Computed values

Crystal  Space group  System  Method  Remark  Mean atomic volume [Å³/atom]  lab value
ScTiHfN  P-3m1  -  DFT-PBEsol  -  15.6  -
Fe13Ge3  Pm-3m  uniaxially strained by -1.5% along [111]  hybrid DFT (HSE06)  doubtful  12.6  -
InAl5As3Sb3  P3m1  -  MACE-MPA-0 (machine-learned potential)  -  27.5  -
MgTa4InC2  P-6m2  -  DFT-PBEsol  -  15.4  -
SiO2  P21  -  DFT (r2SCAN)  -  14.9  SiO2 (P3221): volume = 12.55 Å³/atom (diffraction)
CrSn2  P6222  -  PET-OMat-S (machine-learned potential)  -  22.3  CrSn2 (Fddd): volume = 19.60 Å³/atom (diffraction)
CoGe  P63/mmc  started as P63/mmc  r²SCAN+rVV10  -  13.2  -
Ge6SSe3Te2  P3m1  (0001) plane strained biaxially by +1%  PET-MAD-S 1.6 (machine-learned potential)  -  24.7  -
MgHfPd2  Fm-3m  -  DFT (LDA)  -  16.2  -
Sc3CoPt2  P4/mmm  -  MACE-MPA-0 (machine-learned potential)  -  17.0  -
Ta8V3CrIr4  Pm-3m  -  PET-OMat-S (machine-learned potential)  -  15.9  -
Sr2AsI  R-3m  -  SevenNet-l3i5 (machine-learned potential)  -  36.6  -
SrCaPt4Sb4  P4mm  (001) plane strained biaxially by +3%  DFT (r2SCAN)  -  23.6  -
Rb  Im-3m  -  PBEsol+D3  -  83.1  volume = 88.37 Å³/atom (77 K, diffraction)
Ta2W3Ti2  R-3m  -  HSEsol+SOC  -  16.1  -
Sr2Fe2BiPN  Cm  -  DFT-PBEsol  -  19.4  -